r2SCAN with the coupling to phonons predicts that AcIr3Ga2 in #191 has a Sommerfeld coefficient γ in r2SCAN of 14.95 mJ/(mol K²).
r2SCAN, with a whole hole gives Ni2SiO4 in Fd-3m a cross-section at the first peak of the O K edge with a whole hole of 0.459 Mb, a first peak of the O K edge with a whole hole of 531.82 eV, a first inflection of the O K edge with a whole hole of 531.4 eV and a tallest peak of the O K edge with a whole hole of 536.4 eV.
r2SCAN+rVV10 gives Th2AsTe in #166 a volume of 29.1 Å³/atom.
r2SCAN+rVV10 gives Zn3BeS4 in #160 a shear modulus of 39 GPa and a Young's modulus of 102 GPa.
AMSET (on r2SCAN's bands) predicts that Li8SiO6 in #185 has a mobility of electrons in the photodiode of 69.9 cm²/(V s) and a mobility of holes in the photodiode of 2.4 cm²/(V s).
r2SCAN predicts that the (010) facet of Mg3CuGa3 in #12 has a work function of 4.13 eV.
r2SCAN+rVV10 predicts that Nd4AsTe3 in #65 has a shear modulus of 34 GPa and a Young's modulus of 87 GPa.
r2SCAN+rVV10 gives arsenopyrite-type RuSbTe in P21/c a bulk modulus of 123 GPa.
r2SCAN predicts that ErNiRu in #74 has a volume of 16.0 Å³/atom.
r2SCAN predicts that Ca2IrO3 in #71 has a bulk modulus of 124 GPa.
r2SCANh gives zinc-blende MgSe in F-43m (remark: without LO-TO splitting) a highest zone-center phonon frequency of 273 cm-1.
HSE06 gives MgGeO3 ilmenite a calculated least direct gap of 6.08 eV and a calculated band gap with spin-orbit coupling of 5.94 eV. In experiments on MgGeO3 (Pbca), the optical gap is 5.68 eV (polycrystal, 295 K, diffuse reflectance).
r2SCAN predicts that the (101) surface of Hf2CuSi4 in Cmcm has a work function of 4.27 eV.
Boltzmann equation in r2SCAN gives chalcopyrite AgGaSe2 a share of the lattice thermal conductivity that is tunnelling between modes at 300 K by the Boltzmann equation in r2SCAN of 15.29 %, a ratio of the lattice thermal conductivity in r2SCAN at 300 K in the best direction to that in the worst of 1.11, a lattice thermal conductivity in r2SCAN at 300 K in the worst direction of 0.75 W/(m K), a mean width of the phonons, as a share of their frequency, in r2SCAN at 300 K of 5.1 % and a mean lattice thermal conductivity at 300 K by the Boltzmann equation in r2SCAN of 0.81 W/(m K). Experimentally, it has a thermal conductivity of 1.1 W/(m K) (295 K, earlier value).
r2SCAN predicts that the (110) surface of MgAl2SiN4 in I-42m has a surface energy of 2.37 J/m2.
r2SCAN+DMFT at 600 K with a fixed double counting gives ErMn2Si2 in #139 (remark: 4f levels left out) a paramagnet's gap in DMFT's optics of 0.0 eV, a weight of the conductivity under 0.5 eV by DMFT, as a share of the bands' of 57 %, a reflectance at 5000 nm by DMFT of 79 % and a solar absorptance of a flat surface by DMFT of 47.2 %.